Calculated properties

crystal  space group  case  functional  atomic volume [Å³/atom]  experiment
HgCd3S4  R3m  -  PBEsol  25  -
hexagonal close-packed Al  -  5 GPa  EAM (force field)  15  Al (Fm-3m) at ambient pressure: volume = 16.41 Å³/atom (diffraction)
PS3F  Pc  -  HSE06+D3  24  -
GaB3N4  Imm2  -  rev-vdW-DF2  11  -
CdHg2ZnTe4 (cadmium mercury zinc telluride)  I-4  -0.8% isotropic strain within the (001) plane  SOGGA  32  -
PdNi6In3Sn2  P-3m1  -  SevenNet-l3i5 (machine-learned potential)  15  -
NaTaF6 (sodium tantalum fluoride)  R-3m  -  PBEsol  16  -
CrCu2ZnN (chromium copper zinc nitride)  P4/mmm  -3% isotropic strain within the (001) plane  LDA  10  -